Calculated properties

BN in P-6m2 by GW (G0W0 from PBE) -> computed band gap 5.80 eV; vs measured: optical gap 6.04 eV (deep-UV cryogenic micro-photoluminescence of the exciton)
HfSnO$_{4}$ in Cmmm, #65 by DFT (PBEsol) -> computed band gap 2.31 eV
TaSbO5 in I4mm, at 6 GPa by HSE06@PBE -> computed band gap 3.90 eV
α-gallium(III) oxide in R$\bar{3}$c, #167, uniaxially strained by +1.2% along [11$\bar{2}$0] by HSE06@PBE -> computed band gap 4.32 eV; vs measured: unstrained Ga2O3 (α, corundum, R-3c): band gap 5.1 eV